DFT results

crystal	symmetry	system	functional	remark	result	measured
Ga7Te10	R32	at 4 GPa	PET-MAD-S 1.6 (machine-learned potential)	-	volume 28 Å³ per atom	Ga7Te10 (R32) at ambient pressure: volume = 31.10 Å³/atom (diffraction)
PbFCl-type BaBrF	-	-1.2% [110] uniaxial strain	GGA-PBE	-	volume 26 Å³ per atom	unstrained BaBrF (P4/nmm): volume = 25.20 Å³/atom (diffraction)
Ag	-	-	DFT-LDA	-	VRH Poisson's ratio 0.369; longitudinal wave speed c_L in a polycrystal 4.066 km/s; v_t (polycrystal) 1.851 km/s; elastic Debye temperature θ_D 245.6 K	Poisson's ratio = 0.38 (298 K), longitudinal speed of sound = 3704 m/s (293 K), transverse speed of sound = 1.61 km/s (polycrystal, 295 K), Debye temperature = 215 K (representative value)
lead zinc selenide PbZnSe2	Cm	-	mBJ	-	computed VBM–CBM gap 1.2 eV	-
Sn2SO	-	sheet, +1% biaxial strain in its plane	RPBE	doubtful	EA 3.4 eV	-
L12 Au3Pt	-	-0.5% [111] uniaxial strain	GGA-PBEsol	-	strain-induced change in total energy 0.194 meV/atom; uniaxial stress (tension positive) -0.602 GPa	-
yttrium iron boride Y8Fe5B12	Imm2	-	GGA-PBE	-	total magnetic moment per atom 0.2 μ_B/atom	-
CuNiF4	Cmmm	-3% uniaxial strain along [100]	PET-OMat-S (machine-learned potential)	doubtful: it relaxed to a cell whose proportions differ from the given one's by over 8%	strain-induced change in total energy 5.047 meV/atom; uniaxial stress (tension positive) -4.757 GPa	-
zirconium tin selenide ZrSnSe4	P-3m1	-	PET-MAD-S 1.6 (machine-learned potential)	doubtful: it includes the strain energy of another functional's geometry	formation energy from the elements -1.0 eV/atom	-
ZrSi2O6	C222	+2.4% biaxial strain in the (001) plane	rigid-ion Morse (force field)	-	strain-induced change in total energy 5.237 meV/atom; mean in-plane stress (negative in compression) 1.971 GPa	-
BGa2InN4	Cm	at 5 GPa	HSE06@PBE	-	computed VBM–CBM gap 2.4 eV	-
Ca-Hf-Cu compound CaHfCu10	P6/mmm	-	PET-OMat-S (machine-learned potential)	-	G_VRH 45.96 GPa; Hill Young's modulus E_H 121.5 GPa; c11 173.6 GPa; c12 79.43 GPa; c13 80.22 GPa; c33 198.7 GPa	-
Au-Pd-In-Sn compound Au2PdInSn4	P2/m	biaxial ε_∥ = -0.75%, (001) plane	r2SCAN meta-GGA	-	average DOS within approximately ±0.2 eV of the Fermi level 0.398 states/eV per atom; strain-induced change in total energy 0.539 meV/atom; mean in-plane stress (negative in compression) -0.550 GPa	-
AlAs2B	R3m	lattice parameters set to AlBP2 values	GGA-PBE	-	mean nearest-neighbor separation 2.106 Å; mean radius of the first coordination shell around the arsenic site 2.149 Å	-
zincblende AlP	F-43m	-	PBE+D3	-	volume 21 Å³ per atom	-
niobium tungsten selenide NbW3Se8	Imm2	biaxial ε_∥ = -2%, (010) plane	PBE+D3(BJ)	-	computed VBM–CBM gap 0.0 eV	-
Co-Ni-Sn compound CoNi3Sn4	R3	-	BLYP	-	formation energy from the elements 0.2 eV/atom	-
lead aluminum hafnium oxide PbAl2HfO6	Imm2	-	revPBE	-	hole eff. mass (directional harmonic avg.) 1.270 m0	-
In2GeSiO7	Cm	-2% biaxial strain in the (001) plane	GGA-PBEsol	-	computed lowest direct bandgap 2.787 eV	-
BrCl2Cs3	P-6m2	-	PBE+D3(BJ)	-	c13 10.28 GPa; c33 29.74 GPa; c44 8.65 GPa	-
ZrSe2	P21/c	-	optB88-vdW	-	formation energy from the elements -1.3 eV/atom	-
Re-Co-Ni-Al compound ReCoNiAl	P4mm	-	SevenNet-l3i5 (machine-learned potential)	-	G_VRH 73.42 GPa; Hill Young's modulus E_H 202.1 GPa; c11 365.1 GPa; c12 206.8 GPa; c13 248.9 GPa; c33 311.9 GPa	-
MgCd2SSe2	P-3m1	-	PET-OMat-S (machine-learned potential)	without LO-TO splitting	highest-frequency Γ mode without LO–TO splitting 270 1/cm	-
La-Pt-Al-Sn compound La2PtAlSn2	Imm2	-	rev-vdW-DF2	-	average DOS within approximately ±0.2 eV of the Fermi level 0.665 states/eV per atom	-